First-principles data

- AlAu₆Ga₂Sr₃Zn₃ [F222], -1% biaxial strain in the (010) plane: DFT-PBEsol DOS near EF (about ±0.4 eV) 0.456 states/eV per atom, strain energy per atom 0.648 meV/atom, average in-plane stress (tensile positive) -0.485 GPa
- CaF₆LiLu [P3], +0.8% uniaxial strain along [1-100]: vdW-DF-cx computed lowest direct band-gap energy E_dir 8.011 eV
- Cr₂GaRu₃ [P4/mmm]: DFT-PBEsol (remark: without LO-TO splitting) highest-frequency Γ mode without LO–TO splitting 291 cm^-1
- Cu₂Ge₃ [P6₃/mmc], on the lattice of Au2Ge3: DFT-PBEsol mean nearest-neighbour distance 2.649 Å, ⟨d⟩ from the Cu site to its 8 NNs 2.696 Å
- O₆SbSc₂Ti [R3]: DFT-PBEsol largest atomic spin magnetic moment 0.263 Bohr magnetons
- CdI2-type S₂Si [P3̄m1], at 4 GPa: r2SCAN+D3(BJ) atomic volume 16.6 Å3/atom; vs measured: S2Si (I-42d) at ambient pressure: volume 21.34 Å³/atom (diffraction)
- CN₃Nb₃Ti [P3m1], -0.8% biaxial strain in the (0001) plane: DFT-PBEsol DOS near EF (about ±0.2 eV) 0.411 states/eV per atom, strain energy per atom 1.494 meV/atom, average in-plane stress (tensile positive) -2.853 GPa
- Sn5Ge3O8 [P4mm], +1.5% biaxial strain in the (001) plane, other dimensions held: rev-vdW-DF2 reciprocal of the direction-averaged inverse hole effective mass 2.265 m_e, strain energy per atom 3.704 meV/atom, average in-plane stress (tensile positive) 2.612 GPa
- GePb₄S₄Se [R3m]: PET-OMat-S (machine-learned potential) E_form -0.47 eV per atom
- Au4Ag3CdIn [P-1], P-1 order with 67% unlike pairs: DFT-HSE06 (remark: doubtful: it includes the strain energy of another functional's geometry) E_form -0.13 eV per atom
- C₆H₁₈Si₂Te [C2/c]: rVV10 conduction-band effective mass 0.50 m_e
- Sn2Pb2SeTe3 [I4/mmm]: PET-OMAD-S (machine-learned potential) softest optical mode frequency at q = 0 (negative if unstable) -75.52 cm^-1
- Cu2In3Bi2 [C2/m]: DFT-r2SCAN atomic volume 23.4 Å3/atom
- As₂Se₃ [Pnma]: LDA (VWN) computed lowest direct band-gap energy E_dir 0.682 eV; vs measured: As2Se3 (phase not stated): smallest direct gap 2.2 eV (single crystal, optical absorption and photoconduction)
- NaNbS2 [P-6m2]: r2SCANh+SOC computed E_gap 1.07 eV
- Pt6Se [R-3m]: DFT-r2SCAN ρ_calc 18.76 g/cm^3, mean nearest-neighbour distance 2.659 Å, cell length a 4.465 Å, cell length c 19.22 Å, ⟨d⟩ from the Pt site to its 14 NNs 2.921 Å